{"compound": "Mn2SiTeO7", "space_group": "Cm", "system": "-0.8% biaxial strain in the (001) plane", "method": "WC", "net spin moment [μB per atom]": 0.7}
{"compound": "ZrHfN2", "space_group": "P-6m2", "method": "DFT (PBEsol)", "volume [Å³/atom]": 12}
{"compound": "SrZnOsO4", "space_group": "I4mm, #107", "system": "at 1.5 GPa", "method": "DFT (PBE)", "near-Fermi-level density of states (DOS, window half-width ≈ 0.2 eV) [states/eV per atom]": 0.423}
{"compound": "cubic double perovskite Sr2CaWO6", "system": "at 6 GPa", "method": "HSE06@PBE", "calculated minimum direct band gap [eV]": 4.798, "experiment": "Sr2CaWO6 (P21/c) at ambient pressure: optical gap 3.6 eV (at room temperature, from the onset of optical absorption)"}
{"compound": "SnReS3Se", "space_group": "P3m1, #156", "method": "PBE+D3(BJ)", "lattice parameter a [Å]": 3.446, "c lattice constant [Å]": 23.68, "mass density [g/cm3]": 6.550, "mean NN distance [Å]": 2.519, "minimum first-shell distance around S [Å]": 2.416, "d_max from S to its first coordination shell [Å]": 2.586}
{"compound": "MgZn5O6", "space_group": "Cm", "system": "+1.6% biaxial strain in the (001) plane", "method": "DFT (PBE)", "calculated band gap [eV]": 1.1}
{"compound": "TaMoS3Se", "space_group": "P3m1, #156", "system": "biaxial ε∥ = +0.8%, (0001) plane", "method": "rev-vdW-DF2", "calculated band gap [eV]": 0.0}
{"compound": "TeSe5", "space_group": "C2", "system": "+1.5% biaxial strain in the (010) plane", "method": "DFT (PBEsol)", "strain energy per atom [meV atom⁻¹]": 2.421, "⟨σ∥⟩ (tension positive) [GPa]": 1.056}
{"compound": "Zn2HfGeO6", "space_group": "R3", "system": "on the lattice of Zn2HfSnO6", "method": "DFT (PBEsol)", "calculated band gap [eV]": 2.6}
{"compound": "Ni6MoSi6", "space_group": "P6/mmm, #191", "method": "r2SCAN meta-GGA", "remark": "doubtful", "near-Fermi-level density of states (DOS, window half-width ≈ 0.4 eV) [states/eV per atom]": 0.398}
{"compound": "SnMo3Se2Te6", "space_group": "Cm, #8", "method": "rev-vdW-DF2", "enthalpy of formation [eV per atom]": -0.2}
{"compound": "Ni3SO6", "space_group": "R3", "system": "-0.75% biaxial strain in the (0001) plane", "method": "LDA+U", "remark": "not the ground state", "maximum atom-resolved spin moment [μ_B]": 1.694}
{"compound": "CdZnS2", "space_group": "P3m1", "system": "on the lattice of CdZnSe2", "method": "PET-MAD-S 1.6 (machine-learned potential)", "lowest optical-branch frequency at the BZ center (negative for an imaginary mode) [1/cm]": 62.20}
{"compound": "CaPbZr2O6", "space_group": "Pmm2", "method": "DFT-LDA", "remark": "doubtful", "mh* (harmonic average over directions) [m_0]": 2.442}
{"compound": "RbGeBrI2", "space_group": "Cm, #8", "method": "WC", "electron effective mass [m_0]": 0.26}
{"compound": "W6Mo", "space_group": "R-3, #148", "system": "biaxial ε∥ = +4.5%, (0001) plane", "method": "DFT (PBE)", "strain energy per atom [meV atom⁻¹]": 100.0, "⟨σ∥⟩ (tension positive) [GPa]": 20.88}
{"compound": "fcc tin", "system": "[111] axis strained uniaxially by +1.2%", "method": "PET-MAD-S 1.6 (machine-learned potential)", "strain energy per atom [meV atom⁻¹]": 0.295, "σ_uniaxial (tensile > 0) [GPa]": 0.341}
{"compound": "Ga3AlN4", "space_group": "P3m1, #156", "system": "[0001] axis strained uniaxially by +1.6%", "method": "DFT (PBEsol)", "lattice parameter a [Å]": 3.154, "c lattice constant [Å]": 10.45, "mass density [g/cm3]": 5.390, "mean NN distance [Å]": 1.931, "minimum first-shell distance around Ga [Å]": 1.940, "d_max from Ga to its first coordination shell [Å]": 1.976}
{"compound": "Al3InN4", "space_group": "P6_3mc, #186", "method": "HSE06@PBE", "calculated minimum direct band gap [eV]": 3.905}
{"compound": "KFeCr2O8", "space_group": "C2/m, #12", "system": "biaxial ε∥ = -2%, (001) plane", "method": "DFT (PBE)", "net spin moment [μB per atom]": 0.4}
{"compound": "ZrTi2N3", "space_group": "P-3m1, #164", "system": "P3m1 ordering, 17% unlike pairs", "method": "PET-OMat-S (machine-learned potential)", "volume [Å³/atom]": 10}
{"compound": "V2TaNbO8", "space_group": "C2/m, #12", "method": "MS2", "net spin moment [μB per atom]": 0.3}
{"compound": "SnPbSSe", "system": "nanosheet", "method": "HSE06 hybrid DFT", "remark": "doubtful", "electron affinity [eV]": 2.6}
{"compound": "YAg", "space_group": "Cmcm, #63", "method": "DFT (PBEsol)", "lowest optical-branch frequency at the BZ center (negative for an imaginary mode) [1/cm]": 91.51}